First-principles data

| compound | space group | method | V/N [Å3/atom] | expt. |
|---|---|---|---|---|
| Al3Pt2 | #164 | vdW-DF3-opt2 | 16.1 | - |
| AuSc | #221 | BEEF-vdW | 20.1 | volume 19.14 Å³/atom (diffraction) |
| ZnCs2Ge3S8 | #14 | DFT-LDA | 25.2 | volume 27.55 Å³/atom (293 K, diffraction) |
| manganese titanate-I | - | LAK | 11.0 | volume 10.89 Å³/atom (diffraction) |